First-principles data

AsIn2Pt2 (#156)
functional: DFT-r2SCAN
magnetic moment: 0.00 Bohr magnetons per atom

GaN3 (#15)
functional: an independent-particle absorption spectrum (r2SCAN, shifted to HSE06's gap)
computed energy of the absorption threshold above the fundamental gap: 0.63 eV
Δn(589 nm): 1.025
index of refraction at 589 nm: 2.52

Al2Ru (#139)
functional: DFT-HSE06
frequency of the highest optical mode at Γ calculated with the HSE06 hybrid functional, neglecting LO–TO splitting: 465 cm⁻¹
HSE06 integrated intensity of the strongest infrared band: 2136 km/mol per formula unit
volume-normalized sum of all IR mode intensities calculated with HSE06: 70.49 km/mol per Å³
HSE06 IR intensity ratio I_max/ΣI: 74 %
ν (strongest IR line, HSE06): 265 cm⁻¹

KLa5O18Ti5 (#146)
functional: PBEsol, of the electrons alone, at long wavelengths
real part of the refractive index: 2.488
birefringence: 0.127

O3TiTl2 (#62)
functional: r2SCAN+U
G: 15 GPa
E-modulus: 38 GPa

Fe2Co (P-3m1)
functional: DFT-r2SCAN
magnetic moment: 2.44 Bohr magnetons per atom

Ca2MgTe3 (#166)
functional: G0W0 with spin-orbit coupling
computed band-gap energy: 2.63 eV

ullmannite-type BiIrTe
functional: r2SCAN+rVV10
magnetic moment: 0.00 Bohr magnetons per atom

Mg2SSe (#33), (320) slab
functional: DFT-r2SCAN
surface energy: 0.57 J m-2

bismoclite (BiClO), temperature: 300
functional: r2SCAN+rVV10
κ_lat along the highest-conductivity axis (T = 300 K, r2SCAN+rVV10): 5.3 W/m-K
lattice contribution to the thermal conductivity at room temperature (directional average, single isotope per element, r2SCAN + BTE): 4.03 W/m-K
Γ_4ph/Γ_total of heat-carrying phonons at room temperature (r2SCAN, BTE): 9.0 %
phonon mean-free-path at a normalised accumulated thermal conductivity of 0.5 at room temperature (Peierls–Boltzmann equation, r²SCAN): 13.1 nm
r2SCAN-BTE κ_l ∥ a at room temperature: 5.29 W/m-K
lattice contribution to the thermal conductivity along b at room temperature (Boltzmann transport, r2SCAN meta-GGA): 5.29 W/m-K
experiment: thermal conductivity = 1.2 W/(m K) (polycrystal, in the basal plane, 295 K)

MgSn4Te5 (#12)
functional: r2SCAN+rVV10
density ρ: 6.14 g/cc
E_hull (compound itself excluded from the hull): 25 meV atom⁻¹
E_coh: 3.23 eV atom⁻¹

NO5Sc8 (#47), spin-orbit: if heavy
functional: DFT-r2SCAN
ω_log (r2SCAN, with any SOC correction): 31.1 meV
clean-limit London penetration depth (r2SCAN, with any spin-orbit correction): 81 nm
r2SCAN superconducting coherence length in the clean limit, including any spin-orbit correction: 268 nm
relative width of the superconducting gap distribution on the Fermi surface in r2SCAN, with any spin-orbit coupling correction: 38 %
λ × mean-squared phonon energy from r2SCAN (SOC correction included, if any): 555 meV²
μ₀H_c(0 K): 12 mT